DFT results

Formula, Symmetry, Case, Functional, Remark, Result, experiment
CrB-type ZrPd, -, -, DFT (r2SCAN), -, density 8.63 g/cm³; energy above competing phases -20 meV/atom; cohesive energy 5.58 eV/atom; states at Fermi level 0.51 per eV per atom, -
orthorhombic intermetallic YMg4Pd, "Cmcm, no. 63", -, DFT (r2SCAN), -, density 3.57 g/cm³; energy above competing phases 33 meV/atom; cohesive energy 2.84 eV/atom; states at Fermi level 0.54 per eV per atom, -
monoclinic gallium selenide Ga2Se5, "C2/c, no. 15", -, "a calculation of effective masses (r2SCAN on HSE06+D3's structure, without spin-orbit coupling)", -, "density-of-states mass of the electrons 1.02 mₑ; density-of-states mass of the holes 1.89 mₑ; mean hole mass 1.03 mₑ; electrons' least distance to the next band, among the states near their edge 0.00 eV; electron mass in the lightest direction 0.35 mₑ; electron mass in the heaviest direction 3.23 mₑ", -
tetragonal intermetallic KAu3Cd4, "P4/mmm, no. 123", -, "r2SCAN, harmonic", -, root-mean-square displacement of Au along one axis at 298 K by r2SCAN 0.138 Å, -
orthorhombic scandium gold nitride Sc3AuN, "Imma, no. 74", -, DFT (r2SCAN), -, density 6.82 g/cm³; energy above competing phases -30 meV/atom; cohesive energy 5.38 eV/atom; states at Fermi level 0.73 per eV per atom, -
PdAl, P213, -, DFT (r2SCAN), -, density 7.70 g/cm³; energy above competing phases -92 meV/atom; cohesive energy 4.77 eV/atom; states at Fermi level 0.25 per eV per atom, "PdAl (rhombohedral, R-3): density 7.75 g/cm³ (298 K, X-ray density, X-ray diffraction)"
cubic Ba2SrSeO6, "Fm-3m, no. 225", -, hybrid DFT (HSE06), -, computed least direct gap 4.57 eV, -
tetragonal intermetallic CoSn2, "I4/mcm, no. 140", -, DFT (r2SCAN), -, volume 18.1 Å³ per atom, volume 18.42 Å³/atom (diffraction)
tetragonal AgBiOTe, "P4/nmm, no. 129", (100) slab, DFT (r2SCAN), -, surface energy 0.36 J/m², -
orthorhombic intermetallic Dy11Ni4In9, "Cmmm, no. 65", -, DFT (r2SCAN), -, volume 23.3 Å³ per atom, -
spinel ZnCo2O4, -, "(100) slab, spin-paired calculation", r2SCAN+U, -, ionization potential 5.25 eV, -
orthorhombic perovskite GdGaO3, -, -, hybrid DFT (HSE06), with a line 94% as strong at 492 cm⁻¹, frequency of the strongest Raman line in HSE06 243 cm⁻¹, -
tetragonal manganese gallium germanide MnGaGe, "P4/nmm, no. 129", -, DFT (r2SCAN), -, shear modulus 44 GPa; Young's modulus 110 GPa, -
Sr2Cd6In, P-3m1, (10-10) surface, DFT (r2SCAN), -, work function 2.87 eV, -
Ti8Al, Cmcm, -, DFT (r2SCAN), -, shear modulus 57 GPa; Young's modulus 148 GPa, -
T′-La2PdO4, I4/mmm, -, "r2SCAN, with independent particles", -, film's extinction coefficient k at 193 nm 1.05; film's refractive index n at 193 nm 2.23; thickness for an optical density of 3 at 193 nm 99 nm, -
ThMg, P4/nmm, -, DFT (r2SCAN), -, density 7.55 g/cm³; energy above competing phases 36 meV/atom; cohesive energy 3.79 eV/atom; states at Fermi level 0.72 per eV per atom, -
cerussite (PbCO3), "Pnma, no. 62", (210) slab, r2SCAN+rVV10, -, surface energy 0.43 J/m², -
monoclinic Cu2ZnSiS4, "Pc, no. 7", -, DFT (r2SCAN), -, lattice thermal conductivity along a at 300 K by the Boltzmann equation in r2SCAN 6.74 W/(m K); lattice thermal conductivity along b at 300 K by the Boltzmann equation in r2SCAN 5.77 W/(m K); lattice thermal conductivity along c at 300 K by the Boltzmann equation in r2SCAN 6.18 W/(m K); free path beyond which half of the heat is carried at 300 K by the Boltzmann equation in r2SCAN 184.2 nm; mean lattice thermal conductivity with one isotope of each element at 300 K by the Boltzmann equation in r2SCAN 6.18 W/(m K); share of the heat-carrying phonons' scattering that is by four-phonon collisions at 300 K by the Boltzmann equation in r2SCAN 11.9 %, -
tetragonal silver zinc indium telluride AgZn2InTe4, "I-4, no. 82", "temperature: 600, bands: hse06, carriers: electrons, doping: 19", "derived from AMSET without the carriers' screening of phonons (r2SCAN's bands fitted to HSE06's, with spin-orbit coupling), and from the phonons' Boltzmann equation (r2SCAN+rVV10)", -, peak figure of merit with electrons at 600 K for the lattice scaled from 300 K 0.195, -
monoclinic Ga2TeSe2, "Cc, no. 9", -, rev-vdW-DF2, -, net magnetic moment 0.00 μB per atom, -
tetragonal Ba5OS4, "I4, no. 79", -, perturbation theory (r2SCAN), -, "electronic permittivity, as AMSET was given it 4.3", -
tetragonal magnesium mercury zinc sulfide Mg2HgZnS4, "I-42m, no. 121", -, hybrid DFT (HSE06), -, computed least direct gap 2.80 eV; computed band gap with spin-orbit coupling 2.78 eV; density 4.06 g/cm³; energy above competing phases 15 meV/atom, -
orthorhombic CaHg2Se2S, "Cmc21, no. 36", "bands: hse06, direction: fastest, kelvin: 300, field: 100, length: 50, mass: 0.097", "ensemble Monte Carlo (on r2SCAN's valleys corrected by HSE06, with an input set by hand)", with an input chosen by hand, mean velocity of electrons over their first 50 nm at 100 kV/cm 3.34 10⁷ cm/s; electron mobility along the field by Monte Carlo 610 cm²/(V s), -